compound; space group; system; functional; remark; result; measured
Ca2Bi2O7; Imma; (110) slab; r2SCAN; may be polar; specific surface energy 1.01 J/m2; -
CaAlBO4; I-4; -; HSE06; -; computed E_g^dir 7.04 eV; -
PdSn4; P3121; -; r2SCAN; -; bulk modulus K 67 GPa; PdSn4 (Ccce): bulk modulus 89 GPa (powder)
A15 Nb3Au; -; -; r2SCAN; -; "theoretical density 11.12 g/cc; ΔE vs. competing phases 5 meV per atom; cohesive energy 5.81 eV/atom; D(E_F) 1.39 per eV per atom"; -
YNiWO6; Pna21; -; r²SCAN+U; -; cell volume per atom 11.3 Å³/atom; -
ordered Mg0.8Hg0.2S; R3m; -; HSE06; -; computed E_gap 2.28 eV; -
Pd8InB; P3m1; -; r2SCAN; -; ΔH_f -0.31 eV/atom; -
BaLaTiN3; C2/c; -; r2SCAN; -; "theoretical density 5.76 g/cc; ΔE vs. competing phases -47 meV per atom; cohesive energy 5.74 eV/atom"; -
double perovskite La2MgZrO6; -; (010) slab, against: GaAs; r2SCAN; -; "semilocal ionisation potential IP = E_vac − E_V 6.29 eV; electron affinity (semilocal DFT) 1.44 eV"; -
KPt2In2; I4/mmm; face: (0 0 1); r²SCAN+rVV10; with most of the surface rearranged; {001} Wulff area fraction 27 %; -
Ag3SBr; C2; ISPIN = 1; r²SCANh; -; computed E_gap 1.51 eV; Ag3SBr (cubic anti-perovskite, Pm-3m): band gap 0.97 eV (film, photothermal deflection spectroscopy)
scheelite-type SrMoO4; I41/a; (112) surface; r2SCAN; -; specific surface energy 0.60 J/m2; -
HfFe6Si4P2; Immm; -; r2SCAN; -; cell volume per atom 12.2 Å³/atom; -
ZnB2O4; R-3; -; r2SCAN; -; "theoretical density 4.25 g/cc; ΔE vs. competing phases 85 meV per atom; cohesive energy 5.87 eV/atom"; ZnB2O4 (phase not stated): density 4.2 g/cm³ (single crystal)
CuAl2O4; Imma; -; r²SCAN+U; -; theoretical density 4.59 g/cc; CuAl2O4 (Fd-3m): density 4532 kg/m³ (293 K)
TbZr2Te4; C2/m; -; r2SCAN; -; "modulus of rigidity (G) 29 GPa; modulus of elasticity 75 GPa"; -
Cs2Rb6K4Na2Si4Te3F24; R-3m; -; r2SCAN; -; bulk modulus K 18 GPa; -
MgSn4Se5; C2/m; -; r²SCAN+rVV10; -; "theoretical density 5.74 g/cc; cohesive energy 3.53 eV/atom"; -
Sc3Hf2B4C2H2; R-3m; -; r2SCAN; -; magnetic moment 0.00 μB per atom; -
KCr2Te4; Pmmn; -; r²SCAN+rVV10; the magnetic order is undecided; "maximum atomic magnetic moment μ_max 3.06 μB; magnetization 0.29 T; magnitude of the spin polarization at the Fermi level 42 %; E(lowest non-FM order) − E(FM) 0.0 meV per magnetic atom"; -
HfZrI8; C2; -; r2SCAN; -; cell volume per atom 43.9 Å³/atom; -
TaW3TcO15; P21; -; r2SCAN; -; ΔH_f -2.22 eV/atom; -
rocksalt YSb; Fm-3m; -; the RPA on formation and cohesion (on r²SCAN's orbitals); -; "RPA formation energy -1.37 eV/atom; cohesive energy E_coh from ACFDT-RPA 4.87 eV/atom"; formation enthalpy -53 kcal/mol (NaCl type), cohesive energy 911 kJ/mol (heats of formation)
Ba4CuAgBi2; P4/mmm; neutral silver vacancy, Ag-rich limit; r²SCAN+rVV10; -; defect formation enthalpy ΔH_f 0.00 eV; -